Simulation summary

Within PBE, Rh2O3 (0001) in R-3c, #167 (thickness t = 18.7 Å) is found to have an electron affinity of 4.48 eV.

A freestanding sheet of ordered GaSe0.25S0.75 in Cm, #8 (2-layer) was studied in PBE+D3(BJ) (remark: doubtful), where its electron affinity equals 4.17 eV.

2H-AlN (10-10) (thickness t = 5.4 Å) was studied in PBE+D4, where its electron affinity equals 3.01 eV. When AlN (P63mc) is measured, the electron affinity is 1.9 eV.

Within HSE06@PBE, CdZn2Se3 (10-10) in P63mc, #186 (thickness t = 10.6 Å) is found to have an electron affinity of 3.90 eV.

Within r2SCAN, a freestanding sheet of Si3H is found to have an electron affinity of 3.69 eV.

Within LDA, a freestanding sheet of SnSb2Te4 in R-3m, #166 (1-layer-thick film) is found to have an electron affinity of 4.44 eV.

The (110) surface of chalcopyrite CuGaSe2 in I-42d (7.9 Å film) was studied in PBEsol, where its electron affinity equals 4.07 eV. When CuGaSe2 (I-42d) is measured, the electron affinity is 4 eV.

The (001) surface of diamond cubic Si in Fd-3m (21.8 Å film, hydrogen-capped) was studied in PBEsol, where its electron affinity equals 4.07 eV.

clinopyroxene MgGeO3 (001) in C2/c, #15 (thickness t = 5.1 Å) was studied in PBEsol (remark: doubtful: the cells may differ in a second way, such as a distortion that only some of them made, so their differences needn't come from the stated change), where its electron affinity equals 3.81 eV.

Within PBEsol, Sc2AlN3 (10-10) in P-3m1, #164 (thickness t = 5.3 Å) is found to have an electron affinity of 3.13 eV.

CaHfNP (11-20) in R3m, #160 (thickness t = 5.3 Å) was studied in PBE, where its electron affinity equals 2.81 eV.

4H-ZnS (11-20) (thickness t = 3.8 Å) was studied in PBE0, where its electron affinity equals 2.38 eV. Experimentally, ZnS (phase not stated) has an electron affinity of 3.9 eV (300 K).

Zn2PI (11-20) in P3m1, #156 (thickness t = 6.0 Å) was studied in PBEsol, where its electron affinity equals 3.52 eV.

Within HSE06@PBE, zincblende GaP (110) (thickness t = 11.7 Å) is found to have an electron affinity of 3.90 eV. As measured, the (110) surface of GaP (F-43m) has an electron affinity of 3.74 eV ((110) face, photoemission ionisation energy less the band gap).

A freestanding sheet of 3R-MoSe2 in R3m, #160 (1-layer-thick film) was studied in HSE06 (remark: doubtful: the step to a band edge, which was taken from another method's bands, may not hold here), where its electron affinity equals 3.60 eV.

The (110) surface of LiAgTe in F-43m (9.2 Å film) was studied in PBE, where its electron affinity equals 3.11 eV.

Within r2SCAN, CdZn2S2Se (100) in I-4m2, #119 (thickness t = 5.9 Å) is found to have an electron affinity of 3.67 eV.

A sheet of BSb was studied in PBEsol, where its electron affinity equals 4.25 eV.

Within PBEsol0, ordered Cd0.5Zn0.5O (11-20) in P3m1, #156 (thickness t = 6.7 Å) is found to have an electron affinity of 4.17 eV.

A freestanding sheet of ordered SnS1.5Se0.5 in Cm, #8 (2-layer) was studied in optB86b-vdW (remark: doubtful), where its electron affinity equals 5.27 eV.

A freestanding sheet of Sb2SeTe2 in R3m, #160 (1-layer-thick film) was studied in PBE+D3(BJ) (remark: doubtful), where its electron affinity equals 4.02 eV.

A freestanding sheet of alpha-PbO (5-layer) was studied in rev-vdW-DF2, where its electron affinity equals 2.85 eV.

Within HSE06@PBE, NaCl-type CsI (110) (thickness t = 13.9 Å) is found to have an electron affinity of 1.50 eV. Measurements on CsI (Pm-3m) find an electron affinity of 0.1 eV.

Within LDA, ordered In0.75Al0.25As (010) in Cm, #8 (thickness t = 4.2 Å) is found to have an electron affinity of 3.89 eV.

Within LDA, ordered GeS0.2Te0.8 (010) in Cm, #8 (thickness t = 6.1 Å) is found to have an electron affinity of 4.52 eV.

Within LDA, Cd2Zn3Se4Te (100) in Imm2, #44 (thickness t = 4.2 Å) is found to have an electron affinity of 3.75 eV.

ZB InP (110) (thickness t = 12.6 Å) was studied in HSE06@PBE, where its electron affinity equals 3.98 eV. As measured, it has an electron affinity of 4.4 eV ((110) face, derived from the photoelectric threshold).

A sheet of 1T-HfS2 in P-3m1 (2 layers) was studied in LDA, where its electron affinity equals 5.40 eV.

The (010) surface of K2PtS2 in Immm (6.9 Å film) was studied in RPBE, where its electron affinity equals 2.41 eV.

Ga5P2As2Sb (11-20) in R3m, #160 (thickness t = 4.1 Å) was studied in PBE, where its electron affinity equals 3.74 eV.

Within rVV10, SiGe5C6 (10-10) in P31m, #157 (thickness t = 14.3 Å) is found to have an electron affinity of 4.25 eV.

Within HSEsol, SnPbSTe (11-20) in R3m, #160 (thickness t = 6.6 Å) is found to have an electron affinity of 4.02 eV.